First-principles data

According to DFT-PBE, cubic perovskite SrFeO3 [Pm-3m] has a volume of 11.3 A^3/atom.
At the DFT-r2SCAN level, CrAu2 [C2/m] shows an incompressibility of 133 GPa.
According to DFT-r2SCAN, O1-LiTiS2 (NM calculation) has a volume of 15.9 A^3/atom. Experimentally, LiTiS2 (P-3m1) has a volume of 16.03 Å³/atom (diffraction).
According to r²SCAN+rVV10, HgPtSe3 [R-3] has an E_f of -0.31 eV/atom.